Computed values

Calculations on Lu₃NbO₇ (Pnma) (constrained to the La₃NbO₇ lattice) with DFT-HSE06 yield a calculated smallest direct gap of 4.428 eV. Experiment gives unstrained Lu3NbO7 (alloy, Fm-3m) a band gap of 3.8 eV (absorption edge in optical transmission).
Calculations on C₆H₄ClNO₂ (P-1) (P = 1.5 GPa) with HSE06+D3 yield a calculated smallest direct gap of 4.532 eV.
With HLE17, we obtain for NaSc₂SbO₆ (R3) (constrained to the NaSc₂BiO₆ lattice) a calculated smallest direct gap of 3.654 eV.
With HSE06+D3, we obtain for C₃H₃N₇S₃ (P-1) (P = 4.5 GPa) a calculated smallest direct gap of 1.333 eV.
Calculations on AsSe₂ (C2/m) with TM yield a calculated smallest direct gap of 1.220 eV.
With SOGGA11, we obtain for AlGa₃Te₃Se (Cm) a calculated smallest direct gap of 1.216 eV.
Calculations on CdZn₅SSe₅ (P3m1) (-1.6% [11-20] uniaxial strain) with DFT-r2SCAN yield a calculated smallest direct gap of 1.726 eV.
Calculations on CdClI (P2₁/m) with HSE12 yield a calculated smallest direct gap of 3.868 eV.
Calculations on Sc2SnTeSe4 (P1) with GW (G0W0@HSE06) yield a calculated smallest direct gap of 2.247 eV.
With HSE06+D3, we obtain for C₆H₁₈SSi₂ (C2/c) (P = 4 GPa) a calculated smallest direct gap of 6.464 eV.
Calculations on Cs₂PdHg₂Cl₈ (C2/m) (constrained to the Tl₂PdHg₂Cl₈ lattice) with DFT-HSE06 yield a calculated smallest direct gap of 3.296 eV.
Calculations on Ba₃SrTa₂O₉ (P-3m1) with HSEsol yield a calculated smallest direct gap of 4.982 eV.
With DFT-PBEsol, we obtain for Ga4P3Bi (I-42m) a calculated smallest direct gap of 0.461 eV.
With HSE06+D3(BJ), we obtain for Ge5S4Se6 (C2/m) a calculated smallest direct gap of 0.648 eV.
With vdW-DF2, we obtain for AgInSe₂ (P4₂/m) (-0.5% [100] uniaxial strain) a calculated smallest direct gap of 2.455 eV. Experimentally, unstrained AgInSe2 (chalcopyrite, I-42d) has a band gap of 1.2 eV (298 K).
Calculations on Ca5Bi2O2 (P4/mmm) (+3.6% biaxial strain in the (001) plane) with BLYP yield a calculated smallest direct gap of 1.028 eV.
Calculations on Cs₂CaPb₂Te₄ (C2/m) with SOGGA11-X yield a calculated smallest direct gap of 2.726 eV.
Calculations on TaOBr₂I (C2/m) with mBEEF yield a calculated smallest direct gap of 1.853 eV.
With GLLB-SC, we obtain for chalcopyrite CdSiAs₂ (-2% [001] uniaxial strain) a calculated smallest direct gap of 1.288 eV. When unstrained CdSiAs2 (chalcopyrite, I-42d) is measured, the band gap is 1.6 eV (298 K).
Calculations on Sn2AlTaO6 (R-3) (on the lattice of Ge2AlTaO6) with r2SCAN+rVV10 yield a calculated smallest direct gap of 2.382 eV.
With DFT-HSE06, we obtain for Cs₂NaLi₂Br₅ (P1) (+1.5% [100] uniaxial strain) (remark: doubtful: the cell's symmetry or starting geometry may have kept it from a lower structure) a calculated smallest direct gap of 5.393 eV.
With DFT-HSE06, we obtain for YLuH₂O₂S₂ (Pm) (+2.4% (001) biaxial strain) a calculated smallest direct gap of 4.223 eV, a hole mass (harmonic mean over directions) of 1.047 m_e and a median energy of the optical transitions of 8.046 eV.
With RS-DDH, we obtain for CaCO₃ (Pmmn) (constrained to the SrCO₃ lattice) a calculated smallest direct gap of 7.814 eV.
Calculations on Na6Si2O7 (P2/c) with GW (G0W0@r2SCAN) yield a calculated smallest direct gap of 6.221 eV.
Calculations on N (R-3c) (P = 0.5 GPa) with RS-DDH (remark: doubtful: the pseudopotential, basis or grid may have caused an error) yield a calculated smallest direct gap of 13.41 eV. Experiment gives N2 (Pa-3) an optical gap of 8.5 eV (film, 6 K, VUV absorption).
With r2SCAN+D3(BJ)-ATM, we obtain for ZnS (P3m1) (P = 4 GPa) a calculated smallest direct gap of 2.969 eV. Measurements on ZnS (β, zincblende, F-43m) at ambient pressure find a band gap of 3.84 eV.
With r2SCAN0, we obtain for Mo₂SnS₂Se₄ (P3m1) a calculated smallest direct gap of 2.125 eV.
Calculations on Zn2Cd2S3Se (Pmm2) with DFT-HSE06 yield a calculated smallest direct gap of 2.292 eV and a median energy of the optical transitions of 7.042 eV.
Calculations on K₂ScInO₄ (P-6m2) (+2% equibiaxial strain in (0001), other strain components zero) with DFT-HSE06 yield a calculated smallest direct gap of 3.717 eV, an energy relative to the unstrained cell of 9.290 meV/atom and a mean in-plane stress, positive in tension of 5.332 GPa.
Calculations on Ba₄SnH₁₀ (I4/m) with BEEF-vdW yield a calculated smallest direct gap of 1.694 eV.
With LDA (VWN), we obtain for LiIrSn₂O₆ (R3) (remark: doubtful: the gap is so narrow that the bands may be crossed or inverted) a calculated smallest direct gap of 0.197 eV.
With DFT (LDA), we obtain for C₁₀Br₈ (P2₁/c) a calculated smallest direct gap of 1.802 eV.